Calculations on GaInSb2 (space group Cm) with PET-MAD-S 1.6 (machine-learned potential) yield an incompressibility of 45 GPa.
Calculations on ZnTaB4 (space group Pmmm) (at the lattice parameters of TaAlB4) with PBE yield an incompressibility of 270 GPa.
Calculations on Cu with LDA yield an incompressibility of 196 GPa. When it is measured, the bulk modulus is 142 GPa (isothermal).
Calculations on CoAs (space group Pnma) with PBEsol yield an incompressibility of 180 GPa. Measurements on it find a bulk modulus of 123 GPa (MnP-type orthorhombic, high-pressure diffraction).
With PET-OMAD-S (machine-learned potential), we obtain for In3NPAs (space group P3m1) an incompressibility of 71 GPa.
With MACE-MPA-0 (machine-learned potential), we obtain for HfZrGe2 (space group Pmmn) (remark: doubtful) an incompressibility of 134 GPa.
With PET-OMAD-S (machine-learned potential), we obtain for HfC (space group Fm-3m) (on the lattice of NbC) an incompressibility of 378 GPa. When unstrained HfC (Fm-3m) is measured, the bulk modulus is 242 GPa (room-temperature experiment of Brown et al. 1966).
Calculations on NbN (space group Fm-3m) with PW91 yield an incompressibility of 309 GPa. As measured, it has a bulk modulus of 348 GPa.
With BLYP+D3, we obtain for wurtzite InP (space group P63mc) an incompressibility of 53 GPa. Measurements on InP (F-43m) find a bulk modulus of 71 GPa (from measured elastic constants).
With rigid-ion Morse (force field), we obtain for CaZnSn2O6 (space group R3) an incompressibility of 130 GPa.
Calculations on Al2Ru (space group Fm-3m) with PBEsol yield an incompressibility of 134 GPa.
With PET-OMat-S (machine-learned potential), we obtain for In2Co6Mn3Sb (space group P-3m1) an incompressibility of 155 GPa.